Computed values

Cd2 Mg2 S1 Te3 in #156 was studied in revM11, where its calculated minimum vertical band gap equals 6.093 eV.

Within OFR2, AuCu in Pmma is found to have a DOS within ~0.2 eV of EF of 0.282 states/eV per atom and a Fermi velocity averaged over the Fermi surface of 10.34 10⁵ m/s.

Within DFT-HSE06, Ba1 O6 Sr1 Ta1 Tl1 in #216 is found to have a Γ-point frequency of the computational cell's topmost phonon branch of 847.4 cm^-1.

Within DFT-PBEsol, Co2ZnSn in I4/mmm is found to have a DOS within ~0.4 eV of EF of 0.674 states/eV per atom, a near-EF spin polarization of 6.62 % and a highest spin moment of any atom of 0.203 Bohr magnetons.

Within DFT-r2SCAN, C2 Ta1 Y1 in #166 is found to have a ρ(300 K) of 39.6 μΩ-cm.

Within DFT-HSE06, In1 N1 Sn3 in #221 is found to have a DOS within ~0.2 eV of EF of 0.412 states/eV per atom.

Ag2 Al2 S1 Se3 in #5 was studied in DSH, where its calculated minimum vertical band gap equals 3.084 eV.

Ga2 In1 P2 Sb1 in #8 was studied in DFT-PBEsol, where its electron band mass equals 0.05 m0.

Within DFT-HSE06, wurtzite CdTe in P63mc (+1.5% shear strain between [11-20] and [1-100]) is found to have a calculated minimum vertical band gap of 1.511 eV, an E(ε) − E(0) of 0.346 meV/atom and a shear stress τ of 0.208 GPa. Measurements on CdTe (wurtzite, P63mc) find a band gap of 1.53 eV (nanostructure, micro-photoluminescence).

Within DFT-HSE06, Cu2 Mg1 Te2 in #166 is found to have a calculated band gap of 1.53 eV.

Rh2CuAl in P4mm was studied in DFT-PBEsol, where its (ρλ)_avg over directions equals 8.343 10⁻¹⁶ Ω m², its in-plane ρ0 × λ (⊥ c) equals 6.125 10⁻¹⁶ Ω m², its c-axis resistivity–mean free path product equals 30.27 10⁻¹⁶ Ω m², its polycrystalline Poisson's ratio ν (Hill average) equals 0.334, its polycrystalline P-wave velocity equals 5.724 km/s and its transverse elastic wave velocity in the polycrystal equals 2.861 km/s.

Within r²SCAN0, Cl4 Cs2 Rb1 Tl1 in #139 (uniaxial strain ε = +1% along [001]) is found to have a volume of 39.1 Å3/atom.

TiAl2 in P6222 (on the lattice of TiSi2) was studied in DFT-r2SCAN, where its DOS within ~0.2 eV of EF equals 1.161 states/eV per atom.

Within SevenNet-l3i5 (machine-learned potential), Ag3 Hf2 Ti1 Zr6 in #65 is found to have a softest optical mode frequency at q = 0 (negative if unstable) of 70.04 cm^-1.

Cu2 Hf1 Rb2 S4 in #21 (uniaxial strain ε = +3% along [001]) was studied in DFT-PBEsol, where its volume equals 23.7 Å3/atom.

Within HSE06+D3(BJ), IO2F in Cc (remark: doubtful: it relaxed to a cell whose proportions differ from the given one's by over 8%; without LO-TO splitting) is found to have an ω_max(Γ) of 921 cm^-1.